Computed values

Crystal, Symmetry, Case, Functional, Remark, Result, experimental value
PbPo6Te2, R-3, -, r²SCAN, -, volumetric mass density 8.78 g/cm3; energy above the lowest-energy combination of other phases 111 meV atom⁻¹; cohesive energy (E_coh) 2.29 eV atom⁻¹; density of states at the Fermi energy 0.55 per eV per atom, -
HgLi2SnTe4, I-4, "temperature: 300, doping: 20", a constant relaxation time in r2SCAN with spin-orbit coupling, -, Seebeck coefficient at 300 K and an electron concentration of 10²⁰ cm⁻³ in the constant relaxation time approximation -133 μV/K; Seebeck coefficient at 300 K and a hole concentration of 10²⁰ cm⁻³ in the constant relaxation time approximation 126 μV/K, -
BrIrSe, F-43m, -, HSE06, -, calculated direct gap Eg^dir 1.95 eV, -
BFO3Pb2, Cm, -, HSE06, -, atomic volume 18.0 Å^3/atom, "BFO3Pb2 (P63/m): volume 15.75 Å³/atom (296 K, diffraction)"
tetragonal ClLaO, -, -, "r2SCAN, of the electrons alone, at long wavelengths", -, birefringence magnitude 0.056; RI 2.015, -
Cl3OW, Imm2, -, r2SCAN+rVV10, -, calculated energy band gap 0.76 eV, -
BiLiPd, F-43m, -, r2SCAN+rVV10, -, atomic volume 20.8 Å^3/atom, -
F6Na2Zr, P-31m, -, r²SCAN, -, "optical permittivity ε_opt 2.03; lowest optic-mode frequency ω_opt,min 84 1/cm; maximum phonon frequency ω_max at Γ (with NAC) 596 1/cm; 1/ε∞ − 1/ε_0 0.321", -
CuHPd, P4/mmm, -, linear response in r2SCAN, -, λ 0.41, -
Ba2Mg6Y5, I4/mmm, -, r²SCAN, -, "frequency of the highest optical mode at q = 0 neglecting LO–TO splitting 222 1/cm; lowest optic-mode frequency ω_opt,min 31 1/cm; in-phase vibration frequency of Ba and its periodic replicas 59 1/cm", -
Cd2Pd2Sr, I4/mmm, -, "r2SCAN, for the best-conducting or the mean polarisation", -, energy ħω_pl of the lowest plasma resonance (highest-conductivity or mean polarisation) 6.33 eV, -
Bi2PoTe2, P-3m1, -, HSE06, -, calculated energy band gap 0.74 eV, -
Cl6I2Sn, I4/m, -, optB86b-vdW, -, formation energy per atom -0.67 eV atom⁻¹, -
SrAl2As2, P63/mmc, "temperature: 300, grain: 50", "Boltzmann equation in PET-MAD, on a structure that the potential relaxed and DFT didn't", -, mean LTC in 50 nm grains at 300 K from Boltzmann transport calculations using a machine-learned force field 5.51 W/m-K, -
CsPbF3, R3c, -, r²SCAN, -, atomic volume 22.1 Å^3/atom, volume 21.84 Å³/atom (diffraction)
Br2CNb2, R-3m, -, r2SCAN+rVV10, -, formation energy per atom -0.94 eV atom⁻¹, -
BiI2Li2, P-3m1, -, r2SCAN+rVV10, -, magnetic moment per atom 0.00 μB/atom, -
Y2PI2, P-3m1, -, PBEsol, -, "e-ph-limited resistivity at 300 K, minimised over current direction 19.42 μΩ-cm; resistivity anisotropy ρ_max/ρ_min 33.55; phonon contribution to the electrical resistivity at 77 K (Ziman formula) 4.38 μΩ-cm; temperature coefficient of resistivity (TCR) due to electron-phonon scattering at 300 K 0.37 % per K; Drude scattering time τ at 300 K 17.5 fs; Drude plasma frequency ωp from PBEsol 3.12 eV", -
Se5Ta3Te, P3m1, species: O2, r2SCAN+rVV10, -, −ΔE_rxn for O2 uptake 7.90 eV per molecule; O2 uptake by weight in the first reaction step 0.9 %, -
NdO2Tl, Fd-3m, -, r2SCAN+rVV10, 4f moments left out, magnetic moment per atom 0.00 μB/atom, -
AcAgSb2, P4/nmm, -, r2SCAN+rVV10, -, volumetric mass density 8.48 g/cm3; energy above the lowest-energy combination of other phases -77 meV atom⁻¹; cohesive energy (E_coh) 3.98 eV atom⁻¹; density of states at the Fermi energy 0.16 per eV per atom, -
NaCaPt2P2, P-3m1, -, r²SCAN, -, volumetric mass density 7.13 g/cm3; cohesive energy (E_coh) 4.48 eV atom⁻¹; density of states at the Fermi energy 0.53 per eV per atom, -
AlGaH4N2, P3m1, -, r2SCAN+D4, -, volumetric mass density 2.70 g/cm3, -
Ba5Nb8O18, P4/mmm, -, "r2SCAN, for the best-conducting or the mean polarisation", above a zero of ε1 at 1.55 eV that is too damped to count, energy ħω_pl of the lowest plasma resonance (highest-conductivity or mean polarisation) 13.53 eV, -